compound, space group, system, functional, remark, result, observed
tetragonal dimolybdenum nitride, I41/amd, "(001) slab, outermost layer Mo, subsurface N", r²SCAN, -, Δz of surface Mo (positive away from the slab center) -0.12 Å, -
double perovskite Sr2NiTeO6, C2/m, "(110) slab, outermost layer half a plane of Ni, subsurface O", r²SCAN+U, -, calculated band gap energy at the crystal face 2.62 eV, -
ZnTi3N2, P63/mmc, -, r²SCAN, -, average volume per atom 11.9 A^3/atom, -
rhombohedral Bi2Ge3Te6, R3m, -, r²SCAN+rVV10, -, average volume per atom 30.5 A^3/atom, volume 28.37 Å³/atom (diffraction)
tetragonal silver hexafluorotitanate, P42/mnm, fluorine self-interstitial, HSE06, further charges may be stable, (0/-) acceptor level above the valence band 0.83 eV; (0/-) acceptor level below the conduction band 3.39 eV, -
monoclinic BaGa2As2, P21/c, "substitutional selenium on the arsenic site, 4e position (0.29, 0.11, 0.97), grown under conditions most conducive to this defect", r²SCAN+rVV10 with HSE06 band edges, further charges may be stable, defect formation energy at the valence band maximum (q = +1) 0.46 eV; defect formation energy at the valence band maximum (q = -1) 3.15 eV; defect formation energy at the valence band maximum (q = -2) 4.95 eV; defect formation energy at the valence band maximum (q = -3) 6.80 eV, -
cubic HgCd3S4, P-43m, substitutional chromium on the cadmium site, HSE06, -, (2+/+) double donor level above the valence band 0.04 eV; (2+/+) double donor level below the conduction band 1.62 eV; (+/0) donor level above the valence band 0.77 eV; (+/0) donor level below the conduction band 0.89 eV, -
alpha-Al2O3, R-3c, "N on O's site, in the growth that favours it most", r²SCAN with HSE06 band edges, further charges may be stable, formation energy with the Fermi level at midgap 1.58 eV, -
monoclinic BaMoO3(SeO3), P21/c, oxygen self-interstitial, r²SCAN with HSE06 band edges, -, number of unpaired electrons in the +2 charge state 0.00; number of unpaired electrons in the +1 charge state 1; number of unpaired electrons in the 0 charge state 0.00; number of unpaired electrons in the -2 charge state 0.00, -
tetragonal Cu2MgSiS4, I-42m, copper vacancy defect, DD-RSH-CAM, -, (0/-) acceptor level above the valence band 0.98 eV; (0/-) acceptor level below the conduction band 2.76 eV, -
9R perovskite barium metasilicate, -, "substitutional carbon on the oxygen site, reduced coordinates (0.5, 0, 0), position 9e", r²SCAN with HSE06 band edges, further charges may be stable, (4+/2+) transition level above the valence band 1.71 eV; (4+/2+) transition level below the conduction band 3.60 eV; (2+/0) transition level above the valence band 2.20 eV; (2+/0) transition level below the conduction band 3.11 eV; (0/-) acceptor level above the valence band 2.90 eV; (0/-) acceptor level below the conduction band 2.41 eV, -
Gd2Si0.5Ge0.5O5, P21/c, random substitutional alloy, HSE06, -, calculated band gap 6.01 eV, -
hexagonal Mg2Mo3O8, P63mc, substitutional rhenium on the molybdenum site, r²SCAN with HSE06 band edges, further charges may be stable, number of unpaired electrons in the +1 charge state 0.00; number of unpaired electrons in the 0 charge state 1, -
tetragonal Mg2ZnMoN4, I-42m, "(110) slab, outermost layer half a plane of Mg, subsurface N, from the bulk band edges", HSE06, -, ionization potential 6.18 eV, -
C9H4FeN2O4, P21/c, -, HSE06, -, calculated bandgap in the monolayer limit 3.14 eV, -
monoclinic BaAs3, C2/m, "(110) slab, outermost layer As, subsurface Ba", r²SCAN+rVV10, -, surface energy per unit area 0.81 J/m^2, -
tetragonal ammonium tetrafluoroaluminate, P42/mbc, "(100) slab, outermost layer F, subsurface H", r²SCAN+rVV10, -, energy of filled surface states above the top of the valence band 0.58 eV; surface LUMO depth below the bulk conduction band minimum 0.12 eV; direction-averaged surface stress (tensile positive) 0.8 N/m, -
3R-tungsten diselenide, -, selenium-on-tungsten antisite defect, DD-RSH-CAM, -, (+/0) donor level above the valence band 0.10 eV; (+/0) donor level below the conduction band 1.45 eV; (0/-) acceptor level above the valence band 0.80 eV; (0/-) acceptor level below the conduction band 0.74 eV; (-/2-) double acceptor level above the valence band 1.39 eV; (-/2-) double acceptor level below the conduction band 0.16 eV, -
monoclinic hafnium oxide, P21/c, substitutional aluminum on the hafnium site adjacent to substitutional sulfur on the oxygen site, r²SCAN, a level of Al_Hf–S_O may be missing, metastable (4+/3+) transition level above the valence band -0.42 eV; metastable (3+/2+) triple donor level above the valence band 2.51 eV; metastable (2+/+) double donor level above the valence band 0.94 eV; metastable (+/0) donor level above the valence band 1.77 eV; metastable (0/-) acceptor level above the valence band 1.13 eV, -
orthorhombic V3GeN, Cmcm, "(001) slab, outermost layer VGe, subsurface V", r²SCAN, -, work function 4.20 eV, -
trigonal CaAs2O6, P-31m, "calcium self-interstitial, growth conditions giving the lowest defect formation energy", r²SCAN with HSE06 band edges, further charges may be stable, defect formation energy at the valence band maximum (q = +2) -2.53 eV; defect formation energy at the valence band maximum (q = +1) 1.63 eV; defect formation energy at the valence band maximum (q = 0) 5.21 eV, -
tetragonal Mg2Cd3TeS4, I-4m2, "substitutional lithium on the cadmium site, position 2a, x/a = 0, y/b = 0, z/c = 0", r²SCAN+rVV10 with HSE06 band edges, -, (0/-) acceptor level above the valence band 0.11 eV; (0/-) acceptor level below the conduction band 1.66 eV, -
tetragonal Sr2Nb5O9, P4/mmm, "neutral oxygen vacancy defect, Wyckoff site 2h, x = 0.5, y = 0.5, z = 0.16, oxygen-rich growth", r²SCAN, -, E_form 6.18 eV, -
orthorhombic LaPdCd2, Cmcm, "(100) slab, outermost layer LaPdCd2, subsurface LaPdCd2", r²SCAN, -, surface energy per unit area 1.08 J/m^2, -